| formula | space group | case | method | remark | result | expt. |
|---|---|---|---|---|---|---|
| Nb3Mo3Al2 | R32, no. 155 | (0001) biaxial strain, ε_∥ = +2%, ε_⊥ = 0 | DFT-PBEsol | - | mean distance to the nearest neighbour 2.616 Å; shortest distance from Mo to its first shell of neighbours 2.549 Å; longest distance from Mo to its first shell of neighbours 3.172 Å | - |
| MoVTe4 | P-6m2, no. 187 | - | rev-vdW-DF2 | - | lattice constant a 3.559 Å; lattice constant c 13.77 Å; density 7.225 g/cm³; mean distance to the nearest neighbour 2.716 Å | - |
| In5Sn | C2/m | -1.5% biaxial strain in the (010) plane | DFT-PBE | - | density of states within about 0.2 eV of the Fermi level 0.482 states/eV per atom; energy relative to the unstrained cell 1.062 meV/atom; mean in-plane stress, positive in tension -0.316 GPa | - |
| Na2FeO3 | Cmc2_1, no. 36 | - | r²SCAN+rVV10 | - | net moment 0.00 μB/atom | - |
| TaNbO5 | Pmn2_1, no. 31 | uniaxial strain ε = +2% along [001] | PET-MAD-S 1.6 (machine-learned potential) | - | volume 14.0 Å³/atom | - |
| wurtzite CrSe | - | - | DFT-PBEsol | - | energy of formation -0.01 eV/atom | - |
| Mg2CdHgTe4 | Cm | +1.5% biaxial strain in the (001) plane, other dimensions held | DFT-PBEsol | - | hole mass (harmonic mean over directions) 0.226 m_e; energy relative to the unstrained cell 3.923 meV/atom; mean in-plane stress, positive in tension 1.231 GPa | - |
| ZnPb3 | Fm-3m, no. 225 | - | revPBE | - | energy of formation 0.11 eV/atom | - |
| B4PSb3 | Amm2, no. 38 | - | PET-OMat-S (machine-learned potential) | - | volume 16.6 Å³/atom | - |
| NaCl | F-43m, no. 216 | - | PET-OMat-S+D3(BJ) (machine-learned potential) | - | volume 29.0 Å³/atom | NaCl (Fm-3m): volume 21.99 Å³/atom (293 K, diffraction) |
| BiInS3 | P21/m | - | DFT-PBEsol | - | lattice constant a 6.537 Å; lattice constant b 3.872 Å; lattice constant c 9.790 Å; density 5.630 g/cm³; mean distance to the nearest neighbour 2.636 Å; β of the conventional cell 91.44 ° | - |
| Mg4Bi2BrCl | P2/m | - | DFT-PBE | doubtful: the cells may differ in a second way, such as a distortion that only some of them made, so their differences needn't come from the stated change | density 3.855 g/cm³; mean distance to the nearest neighbour 2.564 Å; lattice constant a 7.885 Å; lattice constant b 4.598 Å; lattice constant c 7.947 Å; β of the conventional cell 109.5 ° | - |
| GaAs | - | - | B3PW91 | - | calculated smallest direct gap 1.141 eV | band gap 1.35 eV (direct) |
| 3C-SiC | F-43m | +0.75% uniaxial strain along [110] | WC | - | calculated smallest direct gap 4.396 eV | unstrained SiC (cubic, F-43m): smallest direct gap 6.0 eV (300 K) |
| Lu2TaNbO8 | Immm, no. 71 | uniaxial strain ε = -1.2% along [001] | DFT-r2SCAN | - | mean electron mass 1.04 m_e | - |
| B32 LiGa | - | - | PET-OMAD-S (machine-learned potential) | - | energy of formation -0.34 eV/atom | formation enthalpy -69 kJ/mol (by direct reaction calorimetry) |